DFT results

Experimentally, Al (Fm-3m) has a bulk modulus of 72.2 GPa (fcc, 298 K). Calculations on α-aluminum with PET-OMat-S (machine-learned potential) yield a compression modulus of 76 GPa.

In the lab, GaAs (F-43m) shows a bulk modulus of 74.7 GPa. Calculations on zinc blende gallium arsenide with GFN1-xTB (tight binding) yield a compression modulus of 56 GPa.

Calculations on cubic HgCs₂Se in Fm-3m with PBE+D3(BJ) yield a compression modulus of 15 GPa.

With r2SCAN meta-GGA, we obtain for LiMgPtSn in F-43m a compression modulus of 96 GPa.

Calculations on trigonal Al₃PAs₂ in P3m1 with GGA-PBE yield a compression modulus of 72 GPa.

Measurements on HfN (Fm-3m) find a bulk modulus of 260 GPa. Calculations on rock-salt HfN in Fm-3m with GGA-PBEsol yield a compression modulus of 292 GPa.

Calculations on cubic Mn₃Fe in Pm-3m with GGA-PBE (remark: doubtful) yield a compression modulus of 284 GPa.

Calculations on tetragonal SnPbCs₂Cl₆ in P4/mmm with GGA-PBE yield a compression modulus of 23 GPa.

With GGA-PBE, we obtain for ZrW in Cmmm a compression modulus of 170 GPa.

Calculations on orthorhombic AlY₃N₄ in Cmmm with GGA-PBEsol yield a compression modulus of 172 GPa.

Calculations on Sc4AlN5 in C2/m with GGA-PBE yield a compression modulus of 203 GPa.

Calculations on orthorhombic Ni₆PtFe in Pmm2 with EAM (force field) yield a compression modulus of 179 GPa.

Experiment gives AlPO4 (berlinite, P3121) a bulk modulus of 36 GPa (single crystal, isothermal, pressure derivative assumed 4, static compression). Calculations on cristobalite-type aluminium phosphate in I-4 with r2SCAN meta-GGA yield a compression modulus of 21 GPa.

With Stillinger-Weber (force field), we obtain for cubic Cd₄Te₃Se in P-43m a compression modulus of 45 GPa.

With SevenNet-l3i5 (machine-learned potential), we obtain for tetragonal TaTiPb₂O₆ in P4/mmm a compression modulus of 156 GPa.

With PET-OMAD-S (machine-learned potential), we obtain for MoSi4C5 in P3m1 a compression modulus of 214 GPa.

With GGA-PBEsol, we obtain for rhombohedral Ga₂Sc₂YN₅ in R-3m a compression modulus of 204 GPa.

With PET-OMAD-S (machine-learned potential), we obtain for B13Ge2 in R-3m a compression modulus of 138 GPa.

Calculations on trigonal MnCrPGe in P3m1 with PET-OMat-S (machine-learned potential) (remark: not the ground state) yield a compression modulus of 114 GPa.

Calculations on cubic SnPtCdLi in F-43m with PET-MAD-S 1.6 (machine-learned potential) yield a compression modulus of 98 GPa.

Calculations on trigonal Hg₂Cd₂S₃Te in P3m1 with Stillinger-Weber (force field) yield a compression modulus of 59 GPa.

In the lab, Cu (Fm-3m) shows a bulk modulus of 133 GPa (fcc). With r2SCAN meta-GGA, we obtain for cubic copper (Cu) in Fm-3m a compression modulus of 163 GPa.

In experiments on NiTe2 (P-3m1), the bulk modulus is 53.3 GPa (synchrotron powder XRD at room temperature). Calculations on melonite (nickel ditelluride) with PBE+D3(BJ) yield a compression modulus of 70 GPa.

With GGA-PBE, we obtain for Ag3Sn in Pm-3m (on the lattice of Pt3Sn) a compression modulus of 170 GPa.